Within revPBE, N₅Ti₃Zr₂ (R-3m) (under 6 GPa pressure) is found to have a density of states within about 0.2 eV of the Fermi level of 0.383 states/eV per atom.
rock-salt NbC (Fm-3m) (on the lattice of NbN) was studied in GGA-PBEsol, where its bulk modulus equals 391 GPa. Experimentally, NbC (Fm-3m) has a bulk modulus of 281 GPa (powder, synchrotron X-ray diffraction in a diamond anvil cell to 38 GPa).
Within r²SCAN, SSe₃TaW (P3m1) (uniaxially strained by -3% along [11-20]) is found to have a density of states within about 0.2 eV of the Fermi level of 0.422 states/eV per atom.
Within PBE+D3(BJ), 3R-S₂W (R3m) (+1% (10-10) biaxial strain) is found to have an energy relative to the unstrained cell of 1.674 meV/atom and a mean in-plane stress, positive in tension of 1.503 GPa.
Within r²SCAN+rVV10, MoNbSe₈W₂ (P-6m2) is found to have a density of states within about 0.4 eV of the Fermi level of 0.203 states/eV per atom.
FHSr (F-43m) was studied in GGA-PBEsol, where its volume equals 16.0 Å³ per atom.
In2GaAlO6 (R3) (+2.25% uniaxial strain along [0001]) was studied in HSE06@PBE, where its calculated smallest direct gap equals 3.449 eV.
Within GGA-PBE, Ge₅HfSi₄ (I-4m2) is found to have a volume of 23.3 Å³ per atom.
Nb was studied in WC, where its volume equals 17.5 Å³ per atom. Measurements on it find a volume of 17.98 Å³/atom (diffraction).
alpha-quartz SiO2 (P3221) (+1% biaxial strain in the (0001) plane, other dimensions held) was studied in r²SCAN (remark: doubtful: the differences between the cells may be largely numerical noise or rounding), where its electron effective mass equals 0.50 electron masses. Measurements on SiO2 (amorphous) find an electron mass of 0.5 m_e (film, tunnelling effective mass, thermally grown thin oxide, Fowler-Nordheim tunnelling).
Within MACE-MPA-0 (machine-learned potential), Ba3HfTi2O9 (P4/mmm) (remark: without LO-TO splitting) is found to have a highest zone-center phonon of 724 cm⁻¹.
GeO₂Pb (Cmc2₁) was studied in rev-vdW-DF2, where its formation energy equals -1.23 eV per atom.